DFT results

compound & symmetry & theory & result & measured \\
\hline
Ag2SiS3 & P21/c & PBEsol, quasi-harmonic to first order & direction-averaged linear CTE at 300 K from PBEsol 17.5 10⁻⁶/K; mode-averaged Grüneisen parameter at 300 K calculated with the PBEsol functional 1.29; thermal pressure coefficient αK_T at 300 K (PBEsol) 2.30 MPa/K; αa at 300 K (PBEsol) 38.2 10⁻⁶/K; b-axis coefficient of thermal expansion αb at 300 K calculated with PBEsol 21.4 10⁻⁶/K; PBEsol linear thermal expansion coefficient along the c axis at 300 K 12.0 10⁻⁶/K & - \\
L10 MnPd & P4/mmm & PBEsol, quasi-harmonic to first order & direction-averaged linear CTE at 300 K from PBEsol 10.67 10⁻⁶/K; average αL (PBEsol, 300–1000 K) 11.1 10⁻⁶/K; mode-averaged Grüneisen parameter at 300 K calculated with the PBEsol functional 1.81; thermal pressure coefficient αK_T at 300 K (PBEsol) 5.13 MPa/K & - \\
Hf3SnO8 & P1, triclinic & PBEsol, quasi-harmonic to first order & direction-averaged linear CTE at 300 K from PBEsol 5.2 10⁻⁶/K; average αL (PBEsol, 300–1000 K) 6.4 10⁻⁶/K; mode-averaged Grüneisen parameter at 300 K calculated with the PBEsol functional 1.17; thermal pressure coefficient αK_T at 300 K (PBEsol) 3.19 MPa/K; αa at 300 K (PBEsol) 4.1 10⁻⁶/K; b-axis coefficient of thermal expansion αb at 300 K calculated with PBEsol 1.3 10⁻⁶/K & Hf3SnO8 (alloy, Pbcn): linear thermal expansion coefficient = 4 10⁻⁶/K (303 to 1073 K, approximate mean over 30 to 800 degC) \\
MoCoSi & Pnma, orthorhombic & PBEsol, quasi-harmonic to first order & direction-averaged linear CTE at 300 K from PBEsol 7.18 10⁻⁶/K; average αL (PBEsol, 300–1000 K) 8.0 10⁻⁶/K; mode-averaged Grüneisen parameter at 300 K calculated with the PBEsol functional 1.87; thermal pressure coefficient αK_T at 300 K (PBEsol) 5.55 MPa/K & - \\
thallium gallium ditelluride & I4/mcm, tetragonal & PBEsol, quasi-harmonic to first order & direction-averaged linear CTE at 300 K from PBEsol 27.9 10⁻⁶/K; mode-averaged Grüneisen parameter at 300 K calculated with the PBEsol functional 1.68; thermal pressure coefficient αK_T at 300 K (PBEsol) 2.30 MPa/K & - \\
cobalt metal & Fm-3m, cubic & PBEsol, quasi-harmonic to first order & direction-averaged linear CTE at 300 K from PBEsol 10.45 10⁻⁶/K; average αL (PBEsol, 300–1000 K) 11.2 10⁻⁶/K; mode-averaged Grüneisen parameter at 300 K calculated with the PBEsol functional 1.97; thermal pressure coefficient αK_T at 300 K (PBEsol) 7.41 MPa/K & linear thermal expansion coefficient = 13.5 10⁻⁶/K (fcc); Co (P63/mmc): Grüneisen parameter = 2 (295 K, from tabulated expansion) \\
NpPd7 & Fm-3m, cubic & PBEsol, quasi-harmonic to first order & direction-averaged linear CTE at 300 K from PBEsol 12.03 10⁻⁶/K; average αL (PBEsol, 300–1000 K) 12.6 10⁻⁶/K; mode-averaged Grüneisen parameter at 300 K calculated with the PBEsol functional 2.44; thermal pressure coefficient αK_T at 300 K (PBEsol) 6.56 MPa/K & - \\